DFT results

Q: What does r2SCAN give for the (010) surface of KTlRe2O8 [P-1]?
A: The surface energy is 0.2 J/m2.

Q: What does r2SCAN give for Fe5Ni3 [#65]?
A: The bulk modulus is 180 GPa.

Q: What does r2SCAN give for ordered Sr0.5Ca0.5O2 [#5]?
A: The net moment is 0.0 μB/atom.

Q: What does r2SCAN give for Cu2ZnTiTe4 [#111] (temperature: 300)?
A: The lattice thermal conductivity in its best direction at 300 K by the Boltzmann equation in r2SCAN is 5.06 W/(m K), the mean lattice thermal conductivity with one isotope of each element at 300 K by the Boltzmann equation in r2SCAN is 5.16 W/(m K), the share of the heat-carrying phonons' scattering that is by four-phonon collisions at 300 K by the Boltzmann equation in r2SCAN is 11.5 %, the free path beyond which half of the heat is carried at 300 K by the Boltzmann equation in r2SCAN is 88.0 nm, the lattice thermal conductivity along a at 300 K by the Boltzmann equation in r2SCAN is 5.06 W/(m K) and the lattice thermal conductivity along b at 300 K by the Boltzmann equation in r2SCAN is 5.06 W/(m K).

Task: estimate the r2SCAN result for ZnAl3ZrN5 [P63mc].
Answer: shear modulus 122 GPa and Young's modulus 305 GPa

Task: estimate the r2SCAN result for PaUTi [P63/mmc].
Answer: density 14.21 g/cm³, energy above competing phases 23 meV/atom, cohesive energy 5.53 eV/atom and states at Fermi level 0.65 per eV per atom

Q: What does r2SCAN give for Sr8Zr2Ta19Fe19Co2Sb21S8 [Imm2]?
A: The calculated band gap is 0.2 eV.

Q: What does HSE06 give for Be5Si2N6 [#8]?
A: The calculated band gap is 5.6 eV.

Task: estimate the r2SCAN+D4 result for HgV2O6 [#61].
Answer: largest acousto-optic figure of merit for longitudinal sound 18.76 10⁻¹⁵ s³/kg, largest Brillouin figure n⁷p²/ρv 704.9 10⁻⁹ m² s/kg, change of the mean refractive index with pressure 11.22 10⁻³ per GPa and largest stress-optic coefficient 17.2 per TPa

Q: What does r2SCAN+U give for Ni2MnO4 [#65]?
A: The density is 5.50 g/cm³ and the energy above competing phases is 23 meV/atom.

Task: estimate the r2SCAN result for La4PdTe4 [#215] (nonmagnetic calculation).
Answer: calculated band gap 0.0 eV

Q: What does DD-r2SCANH give for CaV2O6 [#12]?
A: The calculated band gap is 5.4 eV.

Task: estimate the r2SCAN result for Ga4Si [#87].
Answer: spin polarisation of the current, negative for the minority spin 0.00 %, lowest plasma frequency of any direction 10.96 eV, highest plasma frequency of any direction 11.20 eV, resistivity times mean free path 6.3 10⁻¹⁶ Ω m², resistivity times mean free path, along the best axis 6.2 10⁻¹⁶ Ω m² and resistivity times mean free path, along the worst axis 6.3 10⁻¹⁶ Ω m²

Q: What does PBEsol, with the gap widened to HSE06's give for Rb2Sn2O3 [#199] (carriers: holes)?
A: The electronic permittivity with the gap widened to HSE06's is 4.3 and the static permittivity with the gap widened to HSE06's is 9.1.

Q: What does r2SCAN give for the (010) surface of KLuMo2O8 [Pbcn]?
A: The ionization energy is 5.8 eV.

In the lab, CuScSe2 (trigonal, P-3) shows a density of 5.39 g/cm³ (X-ray).
Task: estimate the HSE06 result for CuScSe2 [#156].
Answer: calculated least direct gap 2.31 eV, density 5.21 g/cm³ and energy above competing phases 10 meV/atom

Task: estimate the r2SCAN+rVV10 result for the (0001) surface plane of CsK8Br [#160].
Answer: surface energy 0.1 J/m2

Task: estimate the AMSET without the carriers' screening of phonons (r2SCAN's bands fitted to HSE06's, with spin-orbit coupling) result for Au3AsS3 [P-3m1].
Answer: mobility of electrons at 600 K by AMSET 120 cm²/(V s), peak power factor with electrons at 600 K by AMSET 11.5 μW/(cm K²), Seebeck coefficient with 10¹⁹ electrons per cm³ at 600 K by AMSET -294 μV/K, peak figure of merit with electrons at 600 K for an assumed lattice 0.52, mobility of electrons at 600 K by AMSET along the second-best axis 153 cm²/(V s) and rate at which polar phonons scatter electrons in the pure crystal at 600 K 36.6 per ps

Q: What does r2SCAN+rVV10 give for BiNi2Te3 [#164]?
A: The net moment is 0.0 μB/atom.

Measurements on Sr2TiO4 (I4/mmm) find a band gap of 3.25 eV (powder, photoelectrochemical photocurrent spectrum).
Task: estimate the HSE06 result for K2NiF4-type Sr2TiO4.
Answer: calculated band gap 3.5 eV

Task: estimate the HSE06 result for Ru5Os4Ga3Al3Si9 [#2].
Answer: calculated band gap 0.8 eV

Task: estimate the r2SCAN+rVV10 result for Cs6BeBi2Te [#166].
Answer: calculated band gap 1.1 eV

Q: What does r2SCAN give for Sr3(BO3)P [P63/mmc]?
A: The energy of formation is -2.6 eV/atom.

Task: estimate the r2SCAN result for Cs2ZrBi2 [Ibam].
Answer: energy of formation -0.5 eV/atom